CaRh2O4 (space group Pnma)
functional: the learned potential PET-MAD, at its own relaxed structure and not DFT's
equilibrium volume predicted by a machine-learned interatomic potential: 10.90 A^3/atom
MLFF-predicted E_form after MLFF relaxation: -1.655 eV per atom
MLIP energy above competing phases (MLIP-relaxed structures): 10 meV/atom
measured: volume = 10.48 Å³/atom (diffraction)

Co2 Cu2 Pt1 (space group Cmmm)
functional: r2SCAN meta-GGA
remark: the magnetic order is undecided
maximum atomic magnetic moment μ_max: 2.04 μB
volume magnetization μ0M: 0.00 T
abs((N_↑ − N_↓)/(N_↑ + N_↓)) at EF: 0.00 %
energy of the lowest non-ferromagnetic order relative to the ferromagnetic state: -3 meV per magnetic atom

As1 Cs5 I3 K1 (space group P4/nmm)
functional: r2SCAN meta-GGA
V/N: 45.9 A^3/atom

BiOF (bismuth oxyfluoride) (space group Pbcm)
functional: r2SCAN meta-GGA
V/N: 14.7 A^3/atom
measured: BiOF (P4/nmm): volume = 14.57 Å³/atom (diffraction)

Cl6 Pt1 W1 (space group C2/m)
functional: r²SCAN+rVV10
E_form: -0.90 eV per atom

Cu2 O15 V6 (space group C2/m), (201) facet
functional: r2SCAN meta-GGA
surface energy σ: 0.40 J m⁻²

Br2 Cd1 Cl3 (space group P-1)
functional: r²SCAN+rVV10
E_form: -0.72 eV per atom

Al5 Be20 Mn3 Ni2 (space group I-4m2)
functional: r2SCAN meta-GGA
incompressibility: 132 GPa

Cr3Si-type Nb3Si, (221) facet
functional: r2SCAN meta-GGA
E_vac − EF: 3.79 eV

Mg2FeV4O2(PO4)4(OH)2 (space group P-1)
functional: r²SCAN+U
calculated Eg^dir: 1.55 eV

Nb5 Pd1 (space group Cmmm), non-spin-polarized
functional: r2SCAN meta-GGA
mass density: 9.08 g/cm³
cohesive energy: 6.15 eV per atom
density of states at the Fermi level: 1.081 per eV per atom

Mn1 Si1 Zr1 (space group P-62m), double counting: fixed, bands: pbesol, kelvin: 600
functional: PBEsol+DMFT at 600 K with a fixed double counting
DMFT magnetic-ion character of the band-edge states (lesser of the two edge values, 0 if there is no gap or a broad band defines it): 0.00 %

B2 Co1 Mo2 (space group P4/mbm)
functional: r2SCAN meta-GGA
remark: the magnetic order is undecided
net magnetization: 0.00 μB per atom

Ga1 N5 Zr3 (space group P2_1/m), non-spin-polarized
functional: r2SCAN meta-GGA
E_form: -1.50 eV per atom

Pd2 Ti1 Zn1 (space group Fm-3m), (211) facet
functional: DFT (PBEsol)
surface energy σ: 1.85 J m⁻²

C1 Cl6 Ho1 (space group P6_3/m)
functional: r²SCAN+rVV10
mass density: 2.57 g/cm³
energy above the lowest-energy combination of other phases: 236 meV/atom

Cu2 Mn1 (space group I4/mmm)
functional: OFR2
V/N: 12.2 A^3/atom

F8 Hf1 Pb1 (space group I-4m2)
functional: r2SCAN meta-GGA
E_form: -3.04 eV per atom

Cd1 Se4 Th5 (space group R-3m)
functional: r²SCAN+rVV10
calculated band gap: 0.00 eV

As3 Au1 Si1 Sn2 (space group P1)
functional: r²SCAN+rVV10
mass density: 7.04 g/cm³
energy above the lowest-energy combination of other phases: 50 meV/atom
cohesive energy: 3.61 eV per atom
density of states at the Fermi level: 0.26 per eV per atom

BeB4O6(OH)2 (space group P21)
functional: r2SCAN meta-GGA
shear modulus μ: 129 GPa
tensile modulus: 295 GPa

KMn3CuAs3 (space group P4/nmm)
functional: r2SCAN meta-GGA
shear modulus μ: 21 GPa
tensile modulus: 52 GPa

Mo1 N2 Zr1 (space group Pnma), (212) facet
functional: r2SCAN meta-GGA
E_vac − EF: 3.41 eV

Cs2SrCdI6 (space group P-3m1)
functional: HSE06 hybrid DFT
calculated band gap: 3.25 eV

Ir3 O20 Ru2 Si2 Ti3 (space group Cmm2)
functional: r²SCAN+U
shear modulus μ: 125 GPa
tensile modulus: 324 GPa

Mn3PtN antiperovskite
functional: r2SCAN meta-GGA
E_form: -0.66 eV per atom

Sc2S3 (scandium(III) sulfide) (space group C2/m), (10-1) facet
functional: r²SCAN+rVV10
surface energy σ: 0.70 J m⁻²

Mo2 O7 Zr1 (space group P2_1/c)
functional: r²SCAN+rVV10
net magnetization: 0.00 μB per atom

V3BC2 (space group C2/m)
functional: r2SCAN meta-GGA
net magnetization: 0.00 μB per atom

As2 Au2 Ba1 Sr1 (space group Pnnm)
functional: r²SCAN+rVV10
net magnetization: 0.00 μB per atom

Bi3 Pd5 Sc2 (space group Pm)
functional: r²SCAN+rVV10
E_form: -0.63 eV per atom

Cr3 S6 Ti2 (space group R-3)
functional: r2SCAN meta-GGA
mass density: 4.06 g/cm³
energy above the lowest-energy combination of other phases: 28 meV/atom
cohesive energy: 4.64 eV per atom
density of states at the Fermi level: 0.45 per eV per atom